Calculated properties

| Formula | Space group | System | Functional | Remark | Result | experimental value |
|---|---|---|---|---|---|---|
| brownmillerite Sr2In2O5 | Ima2 | - | GGA-PBEsol | - | volume 15 Å³/atom | volume 15.46 Å³/atom (diffraction) |
| BiAsS | Pnma | - | r²SCAN | - | density 6.825 g/cm³; mean distance to the nearest neighbour 2.582 Å; lattice constant a 8.051 Å; lattice constant b 3.792 Å; lattice constant c 10.07 Å; mean distance from the S site to its 2 nearest neighbours 2.624 Å | - |
| AuCd-type MoPt | - | under biaxial strain of +3% in the (001) plane, other dimensions fixed | MEAM (force field) | - | energy relative to the unstrained cell 46.33 meV/atom; mean in-plane stress, positive in tension 15.34 GPa | - |
| Sc3SnC2 | P6_3/mmc, hexagonal | - | SevenNet-l3i5 (machine-learned potential) | - | volume 17 Å³/atom | - |
| MnNb2O6 | P42/mnm | - | evGW0@r2SCAN | - | calculated band gap 2.2 eV | - |
| Ge2As2Te5 | P-3m1, trigonal | +1% strain applied along the [0001] axis | rev-vdW-DF2 | - | energy relative to the unstrained cell 0.289 meV/atom; uniaxial stress, positive in tension 0.351 GPa | - |
| Cu5Al4 | I4/mmm, tetragonal | - | HSE06 | - | density of states within about 0.2 eV of the Fermi level 0.220 states/eV per atom | - |
| PbHfSe3 | Pm-3m, cubic | - | SevenNet-0 (machine-learned potential) | - | formation energy -0.8 eV/atom | - |
| Zn4SnS5 | R-3m | - | vdW-DF-C09 | - | calculated band gap 0.0 eV | - |
| CuZnAlSe3 | Cm, monoclinic | - | HSE06 | - | density 4.863 g/cm³; mean distance to the nearest neighbour 2.398 Å; lattice constant a 13.19 Å; lattice constant b 3.973 Å; lattice constant c 5.665 Å; β of the conventional cell 115.4 ° | - |
| AgZnGaSe3 | Cm, monoclinic | uniaxially strained by +1.5% along [010], zero transverse strain | HSEsol | - | calculated band gap 0.9 eV | - |
| ordered In0.5Ga0.5Se | P4/mmm, tetragonal | - | GGA-PBEsol | - | density of states within about 0.4 eV of the Fermi level 0.366 states/eV per atom | - |
| Mn2Ir4TlAl | P4/mmm, tetragonal | - | rVV10 | not the ground state | longitudinal speed of sound in a polycrystal 4.438 km/s; transverse speed of sound in a polycrystal 2.320 km/s; elastic Debye temperature 311.6 K | - |
| Cr2S2ClI | Pmm2 | - | TM | - | largest spin moment on one atom 2.959 μB | - |
| RuBi4Br2 | I4/m, tetragonal | (110) in-plane biaxial strain of +1% | r2SCAN+D3(BJ) | doubtful: the cells may differ in a second way, such as a distortion that only some of them made, so their differences needn't come from the stated change | volume 32 Å³/atom | - |
| Na2CaSiSe4 | I-42m, tetragonal | - | GGA-PBEsol | - | hole mass (harmonic mean over directions) 0.840 m_e | - |